Q: What does DFT (PBEsol) give for MoRu₄Al₃ (Cmmm)?
A: The formation energy is -0.55 eV/atom.

Task: estimate the MS1 result for HfZr₂VS₈ (C222).
Answer: formation energy -1.29 eV/atom

Q: What does r2SCAN+SOC give for Ga₄Al₃N₄As₃ (Imm2)?
A: The formation energy is -0.59 eV/atom.

Q: What does r2SCAN meta-GGA give for Ba₄HfSn₂RuO₁₂ (R3̄m)?
A: The formation energy is -2.68 eV/atom.

Task: estimate the HSE06 hybrid DFT result for CuMoO₄-III (remark: not the ground state).
Answer: formation energy -1.50 eV/atom
When CuMoO4 (P-1) is measured, the formation enthalpy is -225 kcal/mol, or -1.63 eV/atom (298 K).

Task: estimate the r2SCAN meta-GGA result for HfTa₂NbC₃ (R3m).
Answer: formation energy -0.69 eV/atom

Q: What does rVV10 give for C3H7AsO2 (P-1)?
A: The formation energy is -0.35 eV/atom.

Task: estimate the DFT-LDA result for Zn₂Si₂P₃Sb (C2).
Answer: formation energy -0.14 eV/atom

Task: estimate the SevenNet-l3i5 (machine-learned potential) result for Ag₃AsSe₃ (R3c).
Answer: formation energy -0.10 eV/atom
Experiment gives Ag3AsSe3 (R3c) a formation enthalpy of -101.8 kJ/mol (powder, 298 K, EMF with solid electrolyte).

Q: What does DFT-LDA give for Sc₄Sb₂GeP (P3̄m1) (remark: doubtful: it includes the strain energy of another functional's geometry)?
A: The formation energy is -1.04 eV/atom.

Q: What does DFT (PBEsol) give for TiTaCo₆ (Fm3̄m)?
A: The formation energy is -0.28 eV/atom.

Q: What does r2SCAN+D3(BJ) give for Ga₃AlPSb₃ (R3m) (remark: doubtful: it includes the strain energy of another functional's geometry)?
A: The formation energy is -0.23 eV/atom.